When the (110) surface of TiTaSi4 (titanium tantalum silicide) (F222) (thickness t = 4.1 Å) is calculated with PBEsol, the surface energy is 2.5 J/m2. We ran PBE+rVV10L on a neutral vacant Mo site in WMoSe4 (tungsten molybdenum selenide) (P-6m2) (24-atom host supercell, chemical potentials taken from the elemental phases) (remark: doubtful: it includes the strain energy of another functional's geometry) and found that its formation energy is 5.1 eV. We ran AM05 on HgGeN2 (P3m1) and found that its density of states within about 0.4 eV of the Fermi level is 0.169 states/eV per atom. When the (110) surface of ZrTiN2 (P4/mmm) (4.4 Å film) is calculated with LDA, the work function is 2.9 eV. We ran PET-OMAD-S (machine-learned potential) on SnSi2CGe2 (Imm2) and found that its bulk modulus is 91 GPa. When CoNi2Al3 (P-3m1) is calculated with LDA, the density of states within about 0.2 eV of the Fermi level is 0.646 states/eV per atom. We ran LDA on a sheet of SnPtSe4 (P2/m) (2 layers) and found that its calculated band gap is 0.5 eV. We ran PBEsol on ZrN (zirconium(III) nitride) (P-3m1) and found that its density of states within about 0.4 eV of the Fermi level is 0.360 states/eV per atom. When Cd substituting for Si in SiAl7 (P4/mmm) (site fraction 1/8) is calculated with r2SCAN, the density of states within about 0.4 eV of the Fermi level is 0.377 states/eV per atom. We ran PBEsol on a neutral Ta vacancy (site 3 of 3) in Ta6AlSiC4 (P-6m2) (48-atom cell) and found that its mean outward shift of the defect site's first shell of neighbours is 0.029 Å and its largest shift of a host atom is 0.087 Å. We ran PBE on a neutral Ge vacancy (site 1 of 4) in SiGe (R3m) (32-atom cell, Ge-rich) (remark: doubtful) and found that its formation energy is 3.0 eV. We ran PET-OMAD-S (machine-learned potential) on Al4AsP3 (P-43m) and found that its bulk modulus is 78 GPa. We ran PBE on a 2D sheet of Si4H (Cl substituted for the outermost H atoms) and found that its mean distance to the nearest neighbour is 2.249 Å, its height between the outermost atoms is 14.37 Å and its distance from a replaced site to the nearest atom of the rest of the film is 2.076 Å. We ran PBE on marcasite-type ruthenium diantimonide (010) (Pnnm) (thickness t = 13.3 Å) (remark: doubtful: it includes the strain energy of another functional's geometry) and found that its surface energy is 1.2 J/m2. When SnGeSi4 (010) (Imm2) (H-terminated 4.0 Å slab) is calculated with HSE06@PBE, the calculated smallest direct gap is 2.287 eV. When TiGeSi (C2/c) is calculated with PBEsol, the density of states within about 0.2 eV of the Fermi level is 0.360 states/eV per atom. We ran PET-OMat-S (machine-learned potential) on WMoGe2Si2 (100) (C2/m) (thickness t = 16.0 Å) and found that its surface energy is 1.6 J/m2. When γ-lithium aluminium oxide is calculated with PBEsol, the volume is 11 Å³/atom. In experiments on it, the volume is 10.52 Å³/atom (diffraction). We ran PET-OMat-S (machine-learned potential) on a neutral Si antisite on the Mg site in β-NaFeO2-type magnesium silicon nitride (32-atom host supercell, chemical potentials taken from the elemental phases) and found that its formation energy is 3.9 eV. When ZnSc2O4 (zinc scandium oxide) (R3m) is calculated with MACE-MPA-0 (machine-learned potential), the formation energy is -3.0 eV/atom. We ran PBEsol on a neutral vacant Sb site in In3As2Sb (P3m1) (24-atom host supercell, chemical potentials taken from the elemental phases) (remark: doubtful) and found that its formation energy is 1.9 eV. We ran r2SCAN on Nb6O3Si2C (C2) (remark: doubtful: the cell and its end members may not have kept one structure) and found that its energy of mixing from Nb2OC and Nb2OSi in the Imm2 structure is 109.5 meV/atom. When the (101) surface of BaMn2As2 (I4/mmm) (7.5 Å film) is calculated with PBE (remark: not the ground state), the density of states within about 0.2 eV of the Fermi level is 0.691 states/eV per atom, the spin polarisation near the Fermi level is 9.27 % and the largest spin moment on one atom is 2.964 μB. We ran optB88-vdW on ScSbSeTe2 (R3m) (remark: doubtful: it includes the strain energy of another functional's geometry) and found that its formation energy is -0.8 eV/atom. We ran PET-OMat-S (machine-learned potential) on a neutral P antisite on the Al site in InGaAlP3 (indium gallium aluminum phosphide) (P3m1) (24-atom host supercell, chemical potentials taken from the elemental phases) and found that its formation energy is 2.6 eV. We ran rigid-ion Morse (force field) on Sr2ZrTiO6 (strontium zirconium titanium oxide) (Fm-3m) and found that its bulk modulus is 173 GPa. We ran optB88-vdW on Al2SeS (R3m) (remark: doubtful: it includes the strain energy of another functional's geometry) and found that its formation energy is -1.0 eV/atom. When O substituting for F in RhF3 (rhodium(III) fluoride) (R-3c) (dopant: O, 16.7%) is calculated with r2SCAN, the calculated widest gap near the Fermi level is 0.713 eV and the calculated gap between filled and empty levels is 0.713 eV. When a neutral W-on-Te antisite in 2H-WTe2 (P63/mmc) (under +2.4% of biaxial strain in the (0001) plane, 24-atom cell) is calculated with rev-vdW-DF2, the mean outward shift of the defect site's first shell of neighbours is -0.293 Å and the largest shift of a host atom is 0.303 Å. We ran HSE06@PBE on BeCd4Se2Te3 (010) (Cm) (thickness t = 4.3 Å) and found that its calculated band gap is 2.9 eV. When the (11-20) surface of RuRh intermetallic (R-3m) (thickness t = 6.7 Å) is calculated with PBEsol, the density of states within about 0.2 eV of the Fermi level is 1.506 states/eV per atom. We ran PBE on the (11-20) surface of CdZnO2 (P3m1) (5.2 Å film) and found that its ionization energy is 5.8 eV.